Simulation summary

r²SCAN gives B20 ReSi a total magnetic moment per atom of 0.0 Bohr magnetons per atom.
r²SCAN+U gives CaMgFe2Ti2(PO4)6 (R3) a bulk modulus K of 128 GPa.
r²SCAN predicts that Ra3MoN4 (Pbca, #61) has an E_f of -0.9 eV per atom.
optB86b-vdW gives Ga8P8PoSe31 (P1, #1) a calculated electronic band gap of 1.1 eV.
HSE06 predicts that TmCuS2 (Pnma, #62) (remark: 4f levels left out) has a calculated min. direct gap of 2.74 eV.
r²SCAN gives a (121)-oriented Co4Ir surface (I4/m, #87) a r2SCAN molecular adsorption energy of H2O of -0.45 eV.
r²SCAN gives Ti36O (P-3m1) (no spin) a theoretical density of 4.61 g/cm³, an atomisation energy per atom of 4.78 eV per atom and a DOS(E_F) of 0.768 per eV per atom.
HSE06 predicts that β-Sr2SiO4 has a calculated min. direct gap of 6.46 eV.
r²SCAN predicts that cubic VO (treated as non-magnetic) has an atomic volume of 9 A^3/atom. As measured, VO (Fm-3m) has a volume of 8.57 Å³/atom (diffraction).
r²SCAN predicts that a (21-30)-oriented Zr7Pt3 surface (P63mc, #186) has a surface energy γ of 1.8 J m-2.
r²SCAN predicts that the (0001) surface of BaSn3O4 (P-3m1) has an ionization energy of 5.4 eV.
r²SCAN+rVV10 predicts that a (20-21)-oriented WOs3 surface (P63/mmc, #194) has a work function φ of 5.2 eV.
r²SCAN gives B_i in Hf2Al4C5 (R-3m, #166) a change in total magnetic moment of the cell on adding one B atom of 0.00 μB.
r²SCAN predicts that a (110)-oriented Y2Co2O7 surface (Fd-3m, #227) has a surface energy γ of 1.4 J m-2.
the study of adsorption in HSE06+D4 (starting from r²SCAN's structures) predicts that a (01-12)-oriented Y5Zr3N8 surface (R-3m, #166) (remark: on one of two sides that nearly tie) has a HSE06-D4 E_ad of O of -0.44 eV.
r²SCAN gives ScIr2Al (Fm-3m, #225) a bulk modulus K of 213 GPa.
r²SCAN+rVV10 predicts that EuMg2Al2N4 (Cm, #8) has an atomic volume of 12 A^3/atom.
r²SCAN gives Zr3TiC4 (Cmmm) a total magnetic moment per atom of 0.0 Bohr magnetons per atom.
HSE06 predicts that LiTbO2 (Pnma, #62) (remark: 4f levels left out) has a calculated min. direct gap of 6.25 eV.
r²SCAN+U predicts that a (210)-oriented BaV10O15 surface (Cmce, #64) has a ΔE_H* (anion site) of -0.06 eV.
r²SCAN gives the (110) surface of Al26BP27 (F-43m) an ionization energy of 5.9 eV.
r²SCAN gives Be35IrO36 (P3m1) a bulk modulus K of 220 GPa.
HSE06 gives PrOS (Cmce, #64) (remark: 4f levels left out) a calculated min. direct gap of 3.05 eV and a calculated band gap with SOC of 2.41 eV.
r²SCAN predicts that Sc2TlC (P63/mmc, #194) has a Wulff shape elongation of 1.19, an ECS flatness of 1, a percentage area of the main crystallographic form in the equilibrium habit of 42 %, a Wulff-shape surface energy Σγ_hkl A_hkl/ΣA_hkl of 1.29 J m-2, a 5 nm particle formation energy of -0.442 eV per atom and a particle sphericity from the Wulff construction of 0.92.